At the DFT (LDA) level, AgCd2GaSe4 (I-42m) shows a calculated bandgap energy of 0.25 eV. When AgCd2GaSe4 (Pmn21) is measured, the band gap is 1.7 eV (293 K, optical absorption edge).

At the DFT-PBEsol level, Cd2Hg2ZnSe5 (Cm) (+1.5% biaxial strain parallel to (001), zero out-of-plane strain) shows a strain energy of 4.333 meV atom⁻¹ and an average in-plane normal stress (+ tensile, − compressive) of 1.652 GPa.

According to PET-OMAD-S (machine-learned potential), Rb6ICl5 (P-62m) has a cell volume per atom of 37.1 Å3/atom.

According to DFT (LDA), CoPd3 (P4/mmm) (+2% biaxial strain parallel to (001), zero out-of-plane strain) (remark: doubtful) has a strain energy of 15.13 meV atom⁻¹.